Benchmark for NaFe2(HPO4)(PO4) (P-1)

Volume: measured: 12.91 Å³/atom (293 K, diffraction) | calculated: r2SCAN+U 13.13 Å³/atom